First-principles data

According to r2SCAN, V3OF5 (Pmn21) has a spin polarisation of the current along its most favourable direction of 0.0 %, a max. AM spin splitting of 0.00 eV, an average altermagnetic spin splitting of 0.000 eV and an energy of the lowest non-altermagnetic order relative to the lowest altermagnetic order of -0.4 meV per magnetic atom. According to r2SCAN+rVV10, AcPoCl (Pnma) has a volumetric mass density of 8.15 g/cm³, a decomposition energy (negative if stable) of 6 meV per atom and an atomization energy per atom of 4.79 eV atom⁻¹. At the r2SCAN+D4 level, (PCl$_4$)(Cl$_2$)(BrCl$_2$) (P1) shows a magnetization M of 0.0 μB/atom. At the an optimally tuned hybrid (PBE-based, with a spin-orbit correction) level, MoSBr (F-43m) shows a computed band gap indirectness (E$_{dir}$ − E$_g$) from the optimally tuned hybrid of 0.02 eV. According to HSE06, chalcopyrite lithium aluminum telluride has a computed bandgap energy of 3.1 eV. At the r2SCAN level, AgAsSeS (Pc) shows a volume per atom of 23 Å³ per atom. According to r2SCAN, CsTl$_4$ (I4/mmm) has a formation enthalpy of -0.1 eV atom⁻¹. At the r2SCAN+U level, CrSbO3 (R-3) shows a computed bandgap energy of 2.8 eV. At the r2SCAN+rVV10 level, tetragonal Br4FeK (I4_1/a) shows a volumetric mass density of 3.51 g/cm³, a decomposition energy (negative if stable) of 17 meV per atom and an atomization energy per atom of 3.11 eV atom⁻¹. According to PBE, CaSn$_2$F$_6$ (Ibam) has a magnetization M of 0.0 μB/atom. At the r2SCANh level, SrTaO2N (P212121) shows a volume per atom of 13 Å³ per atom. At the r2SCAN level, Mn$_2$Pt (Pnma) shows a largest atom-resolved magnetic moment of 3.91 Bohr magnetons, a magnetization of 0.05 T, a magnitude of the spin polarisation of the Fermi-level density of states of 25 % and an energy advantage of parallel spin alignment over the best alternative arrangement of -188 meV per magnetic atom. In the lab, LiCoPO4 (Pnma) shows an ordered moment of 3.54 μB (for Co, at a low temperature, by neutron diffraction, on a single crystal). In the lab, LiCoPO4 (olivine, orthorhombic, Pnma) shows a saturation moment per atom of 0.5143 μB (along b, pulsed-field magnetization). At the r2SCAN+U level, lithium cobalt phosphate (LiCoPO$_4$) (I-42d) shows a largest atom-resolved magnetic moment of 2.59 Bohr magnetons, a magnetization of 0.00 T and an energy advantage of parallel spin alignment over the best alternative arrangement of -1 meV per magnetic atom. At the PBE level, Zr$_2$SBr$_2$ (R-3m) shows a volumetric mass density of 4.80 g/cm³, a decomposition energy (negative if stable) of 67 meV per atom, an atomization energy per atom of 5.03 eV atom⁻¹ and a density of states at the Fermi level of 0.33 per eV per atom. At the r2SCAN+D4 level, NH$_4$PCl$_4$ (P2$_1$) shows a volumetric mass density of 1.69 g/cm³ and a decomposition energy (negative if stable) of 24 meV per atom. According to r2SCAN, ScPtZn (Cmcm) has a shear modulus G of 53.2 GPa and a Young's modulus E of 141 GPa. According to r2SCAN, Sr$_3$TiO$_5$ (P4/mmm) has a formation enthalpy of -3.2 eV atom⁻¹. At the r2SCAN level, La$_3$NbSb$_5$ (P-62m) shows a volumetric mass density of 7.34 g/cm³, an atomization energy per atom of 4.51 eV atom⁻¹ and a density of states at the Fermi level of 0.354 per eV per atom. According to r2SCAN, K$_2$LaIrO$_6$ (Fm-3m) has a density of states at the Fermi level of 0.509 per eV per atom. According to PBEsol+DMFT at 600 K with a fixed double counting, MnTe2 (P-3m1) (double counting: fixed, kelvin: 600) has a DMFT magnetic-ion character of the band-edge states (lesser of the two edge values, 0 if there is no gap or a broad band defines it) of 0.0 %. At the r2SCAN+rVV10 level, Tl$_2$ZnBr$_4$ (P4$_2$/nnm) shows a formation enthalpy of -1.0 eV atom⁻¹. In the lab, TaB2 (P6/mmm) shows a volume of 8.81 Å³/atom (diffraction) and a formation enthalpy of -51.7 kcal/mol (298 K). At the LDA level, AlB2-type tantalum diboride (P6/mmm) (compare: mixture) shows a V$_0$ (LDA) of 8.85 Å³ per atom and an E$_{form}$ calculated within the LDA of -0.719 eV atom⁻¹. According to r2SCAN, SmAgAs$_2$ (P4/nmm) has a volumetric mass density of 8.00 g/cm³, a decomposition energy (negative if stable) of 16 meV per atom and a density of states at the Fermi level of 0.20 per eV per atom. At the r2SCAN level, ZrFeH3 (Cmcm) shows a volumetric mass density of 6.20 g/cm³, a decomposition energy (negative if stable) of 24 meV per atom, an atomization energy per atom of 3.83 eV atom⁻¹ and a density of states at the Fermi level of 0.25 per eV per atom. At the HSE06 level, BaSrIrH$_5$ (P4/nmm) shows a computed smallest direct gap of 1.06 eV. According to r2SCAN+rVV10, Hg3Al2Te6 (C2) has a magnetization M of 0.0 μB/atom. At the r2SCAN level, ZnRhIO$_6$ (P312) shows a magnetization M of 0.0 μB/atom. According to r2SCAN, MgSiAs2 (C222) has a formation enthalpy of -0.4 eV atom⁻¹. At the PBE+U level, TlNiF$_6$ (P-1) shows a volumetric mass density of 5.52 g/cm³. Experimentally, CaFeO2 (P4/mmm) has a volume of 12.69 Å³/atom (diffraction). At the r2SCAN+U level, infinite-layer CaFeO$_2$ (P4/mmm) shows a volume per atom of 12 Å³ per atom. At the r2SCAN level, rhombohedral B2CsO6Ta (R-3m) shows a magnetization M of 0.0 μB/atom. At the r2SCAN level, EuNi$_2$Si$_2$ (I4/mmm) shows a volume per atom of 16 Å³ per atom.